{"formula": "TiCu3", "sg": "Pmmn", "case": "(021) surface", "xc": "DFT-r2SCAN", "ΔE_ads(H₂O) at the r²SCAN level [eV]": -1.14, "ΔE_ads(NH₃) at the r²SCAN level [eV]": -1.44, "r2SCAN adsorption energy difference (H₂O minus NH₃) [eV]": 0.301}
{"formula": "strontium tin nitride Sr₅Sn₂N₆", "sg": "C2/c, monoclinic", "xc": "DFT-HSE06", "average volume per atom [Å³ per atom]": 19.3}
{"formula": "rhodium antimonide Rh₂Sb", "sg": "Pnma, orthorhombic", "lab value": "volume 15.89 Å³/atom (diffraction)", "xc": "DFT-r2SCAN", "average volume per atom [Å³ per atom]": 16.1}
{"formula": "Cu₂GeO₃", "sg": "Cc, monoclinic", "xc": "DFT-r2SCAN", "calculated density [g/cc]": 5.52, "decomposition energy ΔE_d (compound minus competing phases) [meV atom⁻¹]": 182, "E_coh [eV/atom]": 4.35}
{"formula": "palladium thallium telluride Pd₈TlTe₂", "sg": "C2/m, monoclinic", "xc": "DFT-r2SCAN", "net magnetic moment μ [Bohr magnetons per atom]": 0.00}
{"formula": "ScHf6N", "sg": "C2/c", "case": "(20-1) surface", "xc": "DFT-r2SCAN", "γ_surf [J m-2]": 2.00}
{"formula": "K3Hg8In3", "sg": "Immm", "case": "(110) surface", "xc": "r2SCAN+rVV10", "γ_surf [J m-2]": 0.49}
{"formula": "SmMnSi2", "sg": "Cmcm", "xc": "DFT-r2SCAN", "calculated density [g/cc]": 6.05, "decomposition energy ΔE_d (compound minus competing phases) [meV atom⁻¹]": -11, "DOS at E_F [per eV per atom]": 0.28}
{"formula": "Sc5AsSe4", "sg": "Immm", "xc": "DFT-r2SCAN", "calculated density [g/cc]": 5.01, "decomposition energy ΔE_d (compound minus competing phases) [meV atom⁻¹]": 20, "E_coh [eV/atom]": 5.10, "DOS at E_F [per eV per atom]": 0.54}
{"formula": "gallium niobate (GaNbO₄)", "sg": "C2/m, monoclinic", "xc": "DD-r2SCANH with spin-orbit coupling", "excess of the smallest direct bandgap over the fundamental bandgap at the DD-r2SCANH level [eV]": 0.29}
{"formula": "CuMgInTe3", "sg": "C2221", "xc": "an optimally tuned hybrid (PBE-based)", "tuned amount of Fock exchange in the short range [%]": 34.3, "second central moment of the Wannier function used in the tuning procedure [Å²]": 7.37}
{"formula": "BeAl₂SiN₄", "sg": "Pc, monoclinic", "xc": "HSE06+D3", "calculated smallest direct band-gap energy E_g,dir [eV]": 6.56, "calculated density [g/cc]": 3.36, "decomposition energy ΔE_d (compound minus competing phases) [meV atom⁻¹]": 19}
{"formula": "La-Sc-In compound La₅ScIn₆", "sg": "Immm, orthorhombic", "xc": "DFT-r2SCAN", "net magnetic moment μ [Bohr magnetons per atom]": 0.00}
{"formula": "HgTeI", "sg": "C2/m", "xc": "DFT-HSE06", "calculated band-gap energy [eV]": 1.31}
{"formula": "ZnSnAsP", "sg": "I2₁2₁2₁, orthorhombic", "xc": "r2SCAN+rVV10", "B_0 [GPa]": 70}
{"formula": "GaV2O4", "sg": "I41/amd", "xc": "r2SCAN+U", "net magnetic moment μ [Bohr magnetons per atom]": 0.00}
{"formula": "La2SiAs", "sg": "Cmcm", "xc": "DFT-r2SCAN", "net magnetic moment μ [Bohr magnetons per atom]": 0.00}
{"formula": "LaFeGeH", "sg": "P4/nmm, tetragonal", "case": "neutral La monovacancy (VLa)", "xc": "DFT-r2SCAN", "change in total supercell magnetisation on introducing a vacancy [Bohr magnetons]": 0.00}
{"formula": "Ca-Pt-Zn compound Ca₃PtZn₂", "sg": "Pnma, orthorhombic", "case": "(101) surface plane", "xc": "DFT-r2SCAN", "γ_surf [J m-2]": 0.54}
{"formula": "lithium gadolinium copper telluride LiGdCuTe₄", "sg": "P4/nmm, tetragonal", "xc": "r2SCAN+rVV10", "elongation of the equilibrium crystal habit": 1, "flatness of the Wulff construction": 2.83, "percentage of total facet area from the dominant form in the equilibrium morphology [%]": 59, "mean surface energy of the equilibrium morphology [J m-2]": 0.32, "5 nm particle formation energy [eV/atom]": -0.762}
{"formula": "Ba-Ag-In compound Ba₆AgIn₃", "sg": "Amm2, orthorhombic", "xc": "r2SCAN+rVV10", "calculated band-gap energy [eV]": 0.00}
{"formula": "molybdenum rhodium boride Mo₂RhB₂", "sg": "Pnnm, orthorhombic", "case": "(110) surface plane", "xc": "BEEF-vdW, on RPBE's structures", "adsorption energy ΔE_ads of CO calculated with the BEEF-vdW functional [eV]": -1.79}
{"formula": "calcium thioaluminate (CaAl₂S₄)", "sg": "Fddd, orthorhombic", "xc": "r2SCAN+U ΔSCF, scaled to measurement", "predicted lowest Ce³⁺ 4f → 5d excitation energy [eV]": 3.00}
{"formula": "bismuth indium selenide Bi₂In₂Se₅", "sg": "P3m1, trigonal", "case": "neutral Se monovacancy (VSe), Se-rich limit", "xc": "r2SCAN+rVV10", "defect formation enthalpy ΔH_f [eV]": 1.84}